Calculated properties

Crystal	Space group	Case	Functional	Remark	Theoretical band gap [eV]	measured
In2PSb	R3m, #160	at the lattice parameters of In2AsSb	vdW-DF3-opt2	-	0.0	-
BaYNO	P4/mmm	-	hybrid DFT (HSE06)	-	0.9	-
SnRb2Cl6	P-3m1, #164	-	GW (G0W0@HSE06)	-	5.7	SnRb2Cl6 (Fm-3m): optical gap = 4.42 eV (powder, diffuse reflectance)
AlSiP	P3m1, #156	ε_[0001] = -1.5%, uniaxial	hybrid DFT (HSE06)	-	1.7	-
HgPb3S2Se2	R3m, #160	-	HISS	-	1.4	-
wurtzite BN	-	-	hybrid DFT (HSE06)	-	6.5	BN (phase not stated): band gap = 6.4 eV (300 K, indirect)
NiSi	I4_1/amd, #141	-	BLYP	-	0.0	NiSi (Pnma): band gap = 0 eV (metallic, no gap)
kotulskite (PdTe)	P6_3/mmc, #194	(0001) in-plane biaxial strain of +1%, no out-of-plane cell relaxation	hybrid DFT (HSE06)	-	0.0	unstrained PdTe (NiAs type, P63/mmc): band gap = 0 eV (a metal, no gap)
hexagonal Na3Sb	-	-	DFT (r2SCAN)	-	1.0	band gap = 1.1 eV (α)
SiGe	P6_3mc, #186	(10-10) in-plane biaxial strain of +1%, no out-of-plane cell relaxation	DFT (r2SCAN)	-	0.6	Si0.5Ge0.5 (alloy, amorphous): optical gap = 1.43 eV (film, hydrogenated a-Si,Ge:H, about 50 at.% Ge, magnetron sputtered, Tauc plot)
Mg2SiTe4	I-42m, #121	-	DSH	-	2.8	-
Ta2Na2SeS3	P3m1, #156	-	DD-RSH-CAM+SOC	-	1.0	-
Ta2ZnO6	C2, #5	-	DFT (r2SCAN)	-	4.5	Ta2ZnO6 (Pbcn): band gap = 4.36 eV
InAgAuPd	I-4m2, #119	-	MS2	-	0.0	-
Cu4CdLi5	Cmmm, #65	-	DFT-PBEsol	-	0.0	-
AgNCO	Cmcm	+2% biaxial strain in the (100) plane	HSE06+D3	doubtful: it relaxed to a cell whose proportions differ from the given one's by over 8%	3.4	unstrained AgNCO (Cmcm): optical gap = 4.0 eV (optical)